Calculated properties

MgZn4O5 (I-4m2), -0.75% strain applied along the [001] axis by SevenNet-0 (machine-learned potential) -> energy relative to the unstrained cell 0.105 meV/atom, uniaxial stress, positive in tension -0.357 GPa
YInN2 (R-3m) by PBEsol (remark: without LO-TO splitting) -> top optical phonon 544 cm⁻¹
ZrTi2SnO8 (Imm2) by PBE -> density 5.090 g/cm³, mean distance to the nearest neighbour 1.984 Å, lattice constant a 6.709 Å, lattice constant b 6.770 Å, lattice constant c 6.230 Å, mean distance from the Zr site to its 6 nearest neighbours 2.098 Å
Hg2Nb2O7 (Fd-3m), -0.5% biaxial strain in the (001) plane by MACE-MPA-0 (machine-learned potential) -> lowest optical phonon at the zone centre (negative if imaginary) -136.7 cm⁻¹
4H hexagonal silver by r2SCAN -> volume 17.3 Å³ per atom [expt.: volume = 18.04 Å³/atom (diffraction)]
K2PdC2 (P-3m1), -1.2% strain applied along the [0001] axis by HSE06 -> theoretical band gap 2.15 eV [expt.: K2PdC2 (P-3m1): optical gap = 2.55 eV (at the absorption edge's inflection point, at an unstated temperature, by diffuse reflectance, on a powder)]
W4S3Se5 (P3m1), +1% (0001) biaxial strain by PET-MAD-S 1.6+D3(BJ) (machine-learned potential) -> energy relative to the unstrained cell 3.083 meV/atom, mean in-plane stress, positive in tension 2.527 GPa
Mg2CdZnSe4 (P4mm) by RPBE -> energy of formation -0.84 eV per atom